Task: estimate the r2SCAN+rVV10 result for rubidium tetrabromoaurate (RbAuBr4) (No. 14).
Answer: average volume per atom 32.6 Å³/atom
Measurements on it find a volume of 33.87 Å³/atom (diffraction).

Q: What does r²SCAN give for LaNa5O24P8 (No. 89)?
A: The average volume per atom is 12.6 Å³/atom.

Task: estimate the PBE result for Be2F5O2P (No. 8).
Answer: average volume per atom 25.3 Å³/atom

Task: estimate the r²SCAN result for NaO6SbTe (No. 149).
Answer: average volume per atom 13.4 Å³/atom

Q: What does r2SCAN+U+rVV10 give for GaWCl8 (Cmcm)?
A: The average volume per atom is 26.3 Å³/atom.

Q: What does r²SCAN give for YFeI (P-3m1)?
A: The average volume per atom is 27.4 Å³/atom.

Q: What does r2SCAN+rVV10 give for Mg5O4F2 (P-3m1)?
A: The average volume per atom is 9.7 Å³/atom.

Q: What does r²SCAN give for Cs2AgGaF6 (Fm-3m)?
A: The average volume per atom is 17.0 Å³/atom.

Q: What does PBE give for AgBaErS3 (No. 12)?
A: The average volume per atom is 24.7 Å³/atom.
As measured, AgBaErS3 (C2/m) has a volume of 24.02 Å³/atom (diffraction).

Q: What does r²SCAN give for F6MnPdRb2 (No. 225)?
A: The average volume per atom is 15.4 Å³/atom.

Task: estimate the r2SCAN+U result for Co2O5Sr2 (No. 38).
Answer: average volume per atom 13.2 Å³/atom
Measurements on Co2O5Sr2 (Ima2) find a volume of 13.36 Å³/atom (diffraction).

Q: What does r²SCAN give for BeMn2S4 (Fd-3m)?
A: The average volume per atom is 16.9 Å³/atom.

Task: estimate the r2SCAN0 result for potassium tetrafluoroborate (KBF4) (No. 63).
Answer: average volume per atom 15.5 Å³/atom
In the lab, KBF4 (Pnma) shows a volume of 11.61 Å³/atom (diffraction).

Task: estimate the r²SCAN result for FeMoSe4Ti (No. 8).
Answer: average volume per atom 19.9 Å³/atom

Task: estimate the r2SCAN+U result for BaMg2Mo3O12 (No. 167).
Answer: average volume per atom 17.3 Å³/atom

Q: What does HSE06 give for cesium scandium molybdate (CsScMo2O8) (No. 164)?
A: The average volume per atom is 20.4 Å³/atom.

Task: estimate the r²SCAN result for BTaW (No. 63).
Answer: average volume per atom 12.8 Å³/atom

Task: estimate the r2SCAN+U result for LiLuF4 (I41/a).
Answer: average volume per atom 11.4 Å³/atom

Task: estimate the PBE result for BH5K2 (No. 160).
Answer: average volume per atom 15.6 Å³/atom

Q: What does HSEsol give for CdInRbSb2 (No. 119)?
A: The average volume per atom is 32.9 Å³/atom.

Task: estimate the PBEsol result for AlNaNi2O6 (No. 12).
Answer: average volume per atom 11.4 Å³/atom

Task: estimate the r2SCAN+rVV10 result for CuFeRbS2 (No. 119).
Answer: average volume per atom 20.4 Å³/atom

Q: What does r²SCAN give for rhodium vanadate (RhVO4) (No. 2)?
A: The average volume per atom is 9.9 Å³/atom.

Q: What does PBEsol give for double perovskite Ba2O6ScTa?
A: The average volume per atom is 13.7 Å³/atom.

Task: estimate the PBE result for ZrCo3B2 (R-3m).
Answer: average volume per atom 10.2 Å³/atom
As measured, ZrCo3B2 (P6/mmm) has a volume of 10.39 Å³/atom (diffraction).

Q: What does r²SCAN give for Be2MoNb2 (No. 127)?
A: The average volume per atom is 13.6 Å³/atom.

Task: estimate the r²SCAN result for Cs2AgTcBr6 (Fm-3m).
Answer: average volume per atom 32.6 Å³/atom

Q: What does PBE give for Sc5B6C6 (P-31m)?
A: The average volume per atom is 9.2 Å³/atom.

Q: What does r2SCAN+rVV10 give for Cl5GdRb2 (No. 63)?
A: The average volume per atom is 30.9 Å³/atom.

Task: estimate the r²SCAN result for Fe4KO8Rb (No. 146).
Answer: average volume per atom 15.0 Å³/atom

Task: estimate the r2SCAN+rVV10 result for K2PdBr3F3 (R3m).
Answer: average volume per atom 24.3 Å³/atom

Q: What does r²SCAN give for ClNi2O7 (No. 147)?
A: The average volume per atom is 13.7 Å³/atom.